Simulation summary

In experiments on BaO (Fm-3m) at ambient pressure, the C11 is 126.1 GPa (experimental value quoted from Madelung's handbook), the C12 is 48.1 GPa (single crystal, 293 K, ultrasonic) and the C44 is 35.5 GPa (single crystal, 293 K, ultrasonic). In experiments on BaO (rock salt, Fm-3m) at ambient pressure, the shear modulus is 35.55 GPa (single crystal, 298 K, Hill average from single-crystal constants, ultrasonic pulse). Within DFT (LDA), rocksalt BaO (at 3 gigapascals) is found to have a Voigt–Reuss–Hill shear modulus of 42.58 GPa, a Hill-averaged Young's modulus of 111.9 GPa, an elastic stiffness constant C11 of 184.4 GPa, an elastic stiffness constant C12 of 57.76 GPa and an elastic stiffness constant C44 of 32.48 GPa. Experimentally, BP (F-43m) has a shear modulus of 136 GPa, a Young's modulus of 324 GPa, a C11 of 315 GPa (293 K), a C12 of 100 GPa (zincblende, 298 K, Brillouin scattering) and a C44 of 160 GPa (zincblende, 298 K, Brillouin scattering). c-BP was studied in DFT-PBEsol, where its Voigt–Reuss–Hill shear modulus equals 164.1 GPa, its Hill-averaged Young's modulus equals 372.1 GPa, its elastic stiffness constant C11 equals 346.7 GPa, its elastic stiffness constant C12 equals 80.93 GPa and its elastic stiffness constant C44 equals 188.9 GPa. When unstrained WIr (Pmma) is measured, the volume is 14.78 Å³/atom (diffraction). Within DFT-PBE, B19 WIr (Pmma) (under biaxial strain of -0.75% in the (001) plane) is found to have an average volume per atom of 15.0 A^3/atom. Experiment gives SnO2 (P42/mnm) a thermal conductivity of 30.3 W/(m K) (ceramic, 311 K, 98% SnO2, bulk density 6.62 g/cm3), a thermal conductivity of 55 W/(m K) (rutile, in the basal plane) and a thermal conductivity of 98 W/(m K) (along c, 300 K). rutile SnO2 was studied in DFT-PBEsol, where its lowest optical phonon frequency at Γ (imaginary shown as negative) equals 95.90 cm⁻¹, its isotropic average of the lattice thermal conductivity tensor at 300 K equals 36.94 W/(m·K), its lattice contribution to the thermal conductivity normal to the c axis at 300 K equals 31.08 W/(m·K), its lattice thermal conductivity κ_L along c at 300 K equals 48.66 W/(m·K) and its directionally averaged lattice thermal conductivity at 300 K without isotope scattering equals 38.90 W/(m·K). Measurements on NaZnAs (P4/nmm) find a = 4.176 Å. Within DFT-PBEsol, NaZnAs (P4/nmm) is found to have a crystal density of 4.529 g/cm3, an average nearest-neighbor distance ⟨d_NN⟩ of 2.724 Å, a lattice parameter along the a axis of 4.126 Å, a lattice parameter c of 7.033 Å and a Zn-site bond length averaged over the 4 nearest neighbours of 2.568 Å. RhCuAl2 (Fm-3m) was studied in DFT-PBEsol, where its elastic stiffness constant C44 equals 104.8 GPa, its direction-averaged Drude plasma frequency equals 7.324 eV, its bulk resistivity × MFP, directional mean equals 8.156 10⁻¹⁶ Ω m² and its Poisson's ratio (Voigt–Reuss–Hill average) equals 0.355. GaBAs2 (R3m) (under biaxial strain of +1.6% in the (0001) plane) was studied in DFT-PBEsol, where its isotropic aggregate V_S equals 3.443 km/s and its Debye temperature from elastic constants equals 428.5 K. Within DFT-PBEsol, Ga2NP (P3m1) is found to have a Debye temperature from elastic constants of 449.9 K. Within DFT-PBEsol, YCo2Si2 (I4/mmm) is found to have an average volume per atom of 14.2 A^3/atom. Within DFT-PBEsol, ZnTe (F-43m) (-0.5% biaxial strain in the (001) plane) (remark: doubtful) is found to have an average in-plane normal stress (+ tensile, − compressive) of -0.477 GPa. Al2AsSb (P-4m2) (under biaxial strain of -2% in the (001) plane) was studied in GW (G₀W₀@PBE), where its theoretical band gap E_g equals 1.35 eV. antifluorite Li2S was studied in HSE06@PBE, where its theoretical band gap E_g equals 4.30 eV. Within DFT (r2SCAN), LiAsCl6 (R-3) (remark: doubtful) is found to have an electron effective mass of 1.17 m_e. AlBP2 (P3m1) was studied in HSEsol, where its theoretical band gap E_g equals 1.00 eV. YGa6 (Pm-3m) was studied in DFT (LDA), where its formation energy equals 0.50 eV atom⁻¹. rocksalt CaSe (under biaxial strain of -3% in the (001) plane) was studied in DFT-PBEsol (remark: doubtful), where its electron effective mass equals 0.36 m_e. Within DFT (LDA), CaZnSbF (P4/nmm) (remark: doubtful: the gap is so narrow that the bands may be inverted) is found to have an electron effective mass of 0.18 m_e. Measurements on TlI (Cmcm) find a volume of 38.86 Å³/atom (diffraction). orthorhombic TlI was studied in DFT-PBEsol, where its average volume per atom equals 36.9 A^3/atom. LiZnF3 (Pm-3m) was studied in DFT-PBE, where its average volume per atom equals 13.0 A^3/atom. TaWMoC2 (R3m) was studied in DFT (r2SCAN), where its density of states N(E) averaged over approximately E_F ± 0.2 eV equals 0.481 states/eV per atom, its direction-averaged Drude plasma frequency equals 4.677 eV, its basal-plane Drude plasma energy ħω_p equals 4.854 eV, its bare c-axis plasma frequency ω_p,c equals 4.301 eV, its bulk resistivity × MFP, directional mean equals 11.02 10⁻¹⁶ Ω m² and its (ρλ)_ab equals 10.31 10⁻¹⁶ Ω m². In experiments on BAs (zincblende, F-43m) at ambient pressure, the band gap is 1.83 eV (single crystal, UV-Vis transmission). Within GW (G₀W₀@PBE), c-BAs (at 5 gigapascals) is found to have a theoretical band gap E_g of 1.75 eV. Within DFT-PBEsol, MAX-phase Ti2CGe (under biaxial strain of +3% in the (0001) plane) is found to have a lattice strain Δd/d_0 of the (0001) planes of -1.826 %. ZrSiC2 (P3m1) (under biaxial strain of -3% in the (0001) plane) was studied in MACE-MPA-0 (machine-learned potential), where its strain-induced change in total energy equals 14.88 meV per atom and its average in-plane normal stress (+ tensile, − compressive) equals -5.857 GPa. defect chalcopyrite HgGa2Te4 (I-4) was studied in DFT-PBE, where its harmonic average of the effective mass of holes over crystal directions equals 0.158 m_e. Within DFT-PBEsol, Ga2InP3 (I-4m2) (remark: without LO-TO splitting) is found to have a highest phonon wavenumber at q = 0 (without LO–TO splitting) of 357 cm⁻¹. Within vdW-DF-cx, Ti2HfCN2 (I4/mmm) is found to have a formation energy of -1.77 eV atom⁻¹. Within DFT-PBEsol, cubic Laves phase YNi2 is found to have an electron-phonon mass enhancement parameter λ of 0.141 and an average distance an electron travels between collisions at 300 K of 10.90 nm. Within RPBE, Pt2Si (I4/mmm) is found to have a density of states N(E) averaged over approximately E_F ± 0.2 eV of 0.256 states/eV per atom and a mean carrier speed at the Fermi energy of 10.42 10⁵ m/s. Within WC, TiFe (Pm-3m) (on the lattice of TiRu) (remark: doubtful) is found to have a density of states N(E) averaged over approximately E_F ± 0.2 eV of 0.324 states/eV per atom. Within DFT-PBE, zincblende BeS (at 9 gigapascals) is found to have a theoretical E_g (direct) of 6.115 eV. NaAlSi (P4/nmm) (under biaxial strain of -2% in the (001) plane) was studied in PBE+D3(BJ), where its density of states N(E) averaged over approximately E_F ± 0.2 eV equals 0.161 states/eV per atom, its strain-induced change in total energy equals 6.455 meV per atom and its average in-plane normal stress (+ tensile, − compressive) equals -2.555 GPa. Within DFT (r2SCAN), WNbCSi (Pmm2) (cell parameters taken from WMoCSi) is found to have an average nearest-neighbor distance ⟨d_NN⟩ of 2.280 Å and a Nb-site bond length averaged over the 2 nearest neighbours of 2.227 Å.